Calculated properties

Li4InGa3Se8 (space group #160) by MACE-MPA-0+D3(BJ) (machine-learned potential) → volume per atom 24 A^3/atom
CuAu-type InGaAs2 by LDA → length of lattice vector a 4.109 Å, unit-cell parameter c 5.851 Å
CaCoNiAs2(100) (space group #119), 8.0-Å-thick slab by WC (remark: doubtful) → work function 4.1 eV
lutetium fluoride(10-10) (space group #164), 6.6-Å-thick slab by HSE06@PBE → computed smallest valence-to-conduction band gap at the same k-point 9.838 eV
cubic tungsten trioxide, neutral tungsten monovacancy, 32-atom supercell by PBEsol+U → total spin moment ms of the cell 6 Bohr magnetons, largest on-site spin moment 0.852 Bohr magnetons
Ag3Sb (space group Pmmn), (100) surface, 7.4 Å film by r²SCAN+D4 → DOS within ~0.2 eV of EF 0.257 states/eV per atom
BaSc2ZrO6 (space group #26) by LDA (remark: doubtful: it includes the strain energy of another functional's geometry) → E_form -3.8 eV per atom
RhAl3 (space group #123), nickel-for-rhodium substitution, 1/8 substitution by PBE → ΔE_sub 0.7 eV
InAlO3 (space group #8) by PBEsol → volume per atom 11 A^3/atom
Al4SiO8(001) (space group #12), 14.8-Å-thick slab by RPBE → VBM depth below vacuum 6.4 eV
zinc-blende magnesium oxide, neutral oxygen interstitial, 32-atom supercell by HSE06 → computed largest gap near EF 4.987 eV, computed E_LUMO − E_HOMO 4.987 eV [measured: undoped MgO (rock-salt, Fm-3m): band gap = 7.8 eV (approximate)]
Li2BiNbO6 (space group R-3) by vdW-DF-cx (remark: doubtful: it includes the strain energy of another functional's geometry) → E_form -1.9 eV per atom
β-NaFeO2-type magnesium silicon nitride by PBEsol → length of lattice vector a 5.276 Å, b 6.472 Å, unit-cell parameter c 4.994 Å, density ρ 3.132 g/cm³, average nearest-neighbor distance 1.827 Å, average distance from Mg to its 4 nearest neighbors 2.093 Å [measured: a = 5.272, b = 6.473, c = 4.986 Å (300 K, time-of-flight neutron powder diffraction, on the paper's own axes), density = 3140 kg/m³ (ceramic, 300 K)]
tetragonal lanthanum vanadate by HSE06 → computed smallest valence-to-conduction band gap at the same k-point 4.534 eV
Al2PAs (space group #166), neutral phosphorus antisite on the aluminum site, 52-atom supercell, elemental reference states by PBE → E_f 1.1 eV
Mg2ZnO3 (space group #156), indium-for-zinc substitution (site 1 of 2), 1/6 substitution by LDA → length of lattice vector a 3.259 Å, unit-cell parameter c 15.35 Å, ⟨d⟩ from the doped site to its 4 NNs 2.104 Å, relative change in volume per atom 2.532 %
ScInN2 (space group #156) by PET-OMAD-S (machine-learned potential) → softest optical mode frequency at q = 0 (negative if unstable) 115.3 1/cm
V2S2SeTe (space group #156) by r²SCAN+rVV10 → DOS within ~0.4 eV of EF 0.339 states/eV per atom, spin polarization near the Fermi level -34.24 %, largest on-site spin moment 0.991 Bohr magnetons
platinum disulfide (space group #164), two-dimensional (2D) nanosheet, 2 ML by rev-vdW-DF2 → electron affinity χ 4.8 eV
HZO(100) (space group #4), 15.1-Å-thick slab by HSE06@PBE → electron affinity χ 3.0 eV
D023 zirconium trialuminide (space group #139) by RPBE → DOS within ~0.4 eV of EF 0.270 states/eV per atom
InBP2(11-20) (space group #160), 9.1-Å-thick slab by PET-OMat-S (machine-learned potential) → E_surf 0.1 J/m^2
SnGe3I8 (space group #166), two-dimensional (2D) nanosheet, 2 ML by LDA → electron affinity χ 3.9 eV
GeSnO4 (space group #65), neutral germanium antisite on the tin site, 24-atom supercell by HSE06@PBE → computed largest gap near EF 2.545 eV, computed E_LUMO − E_HOMO 2.545 eV
Mo3TlSe3(0001) (space group #176), 6.7-Å-thick slab by WC → work function 4.3 eV
CoNiSi2 (space group P21), (001) surface, 4.4 Å film by vdW-DF2 (remark: doubtful: it includes the strain energy of another functional's geometry) → E_surf 0.8 J/m^2
GaBSb2(11-20) (space group #156), 6.0-Å-thick slab by PBEsol → work function 4.2 eV
β-NaFeO2-type lithium thiogallate, neutral sulfur monovacancy (site 2 of 2), 32-atom supercell by PBEsol+D3(BJ) → computed largest gap near EF 2.374 eV, computed E_LUMO − E_HOMO 2.374 eV [measured: undoped LiGaS2 (Pna21): band gap = 4.15 eV]
Sr2TiSnO6(100) (space group #87), 5.7-Å-thick slab by PBEsol → computed VBM–CBM gap 2.9 eV
zirconium titanate (space group #4) by PBE → volume per atom 11 A^3/atom
Pd2TeS3, two-dimensional (2D) nanosheet by PET-OMAD-S (machine-learned potential) → E_form -0.2 eV per atom
BaTiO3 (space group Amm2), Cl substituting for O (next to 1 Ti), under +0.5% of biaxial strain in the (001) plane, 8.33% Cl by PBE → length of lattice vector a 4.002 Å, b 5.841 Å, unit-cell parameter c 6.011 Å, d_avg (doped site to nearest atom) 2.407 Å, relative change in volume per atom 2.653 %